Calculations on orthorhombic HgAs₂ (Pna2₁) with r2SCAN+rVV10 yield an average volume per atom of 27 Å^3/atom. With DFT-PBE, we obtain for tetragonal SrPt₄Sn₂ (I4/mcm) a ΔHf of -0.6 eV per atom. With DFT-PBE, we obtain for behierite (TaBO₄) a ΔHf of -2.7 eV per atom. Calculations on KMgBi (P4/nmm) with HSEsol yield a computed Eg (direct) of 1.02 eV, a computed E_gap with SO coupling of 0.41 eV, a density ρ of 4.60 g/cm^3 and an E_compound − E_competing phases of -148 meV/atom. When KMgBi (P4/nmm) is measured, the band gap is 0.02 eV (single crystal, 5.2 K, scanning tunnelling spectroscopy). With r2SCAN+rVV10, we obtain for tetragonal RbMn₂TcN₄ (I-42m) a net magnetization of 0.0 μB per atom. With DFT-PBE, we obtain for monoclinic Zr₂V₃N₃ (C2) a net magnetization of 0.0 μB per atom. With DFT-r2SCAN, we obtain for monoclinic MgCr₂O₇ (C2) a density ρ of 2.89 g/cm^3, an E_compound − E_competing phases of 6 meV/atom and a cohesive energy Ec of 4.89 eV per atom. Calculations on triclinic CrTaO₂(OH)₄ (P1) with DFT-r2SCAN yield a density ρ of 5.10 g/cm^3, an E_compound − E_competing phases of 49 meV/atom and a cohesive energy Ec of 5.04 eV per atom. With r2SCAN+rVV10, we obtain for monoclinic FeVF₈ (P2₁) a ΔHf of -2.8 eV per atom. Calculations on 2H-CuAlO2 (P63/mmc) with r2SCANh yield a computed Eg (direct) of 3.63 eV, a density ρ of 5.17 g/cm^3 and an E_compound − E_competing phases of -34 meV/atom. In the lab, CuAlO2 (rhombohedral, R-3m) shows a density of 5.104 g/cm³ (X-ray). Calculations on orthorhombic NdRu₂B₂ (Fddd) (NM calculation) with DFT-PBE yield a ΔHf of -0.5 eV per atom. With DFT-r2SCAN, we obtain for orthorhombic PaTaN₃ (Pnma) a density ρ of 12.81 g/cm^3, an E_compound − E_competing phases of 160 meV/atom, a cohesive energy Ec of 7.22 eV per atom and a DOS at the Fermi level of 0.28 per eV per atom. Calculations on tetragonal AgGaCl₄ (P-42c) with DFT-HSE06 yield a computed Eg (direct) of 4.78 eV. With r2SCAN+rVV10, we obtain for SrAg4Sb2 (R-3m) a net magnetization of 0.0 μB per atom. Calculations on RbNaPbF6 (P312) with DFT-r2SCAN yield a density ρ of 4.06 g/cm^3, an E_compound − E_competing phases of 20 meV/atom and a cohesive energy Ec of 3.69 eV per atom. Calculations on triclinic Fe₅Ti₃O₁₂ (P1) (transition: Curie) with r2SCAN disordered spins, mean field yield a mean-field Curie temperature from disordered local moments of 545 K.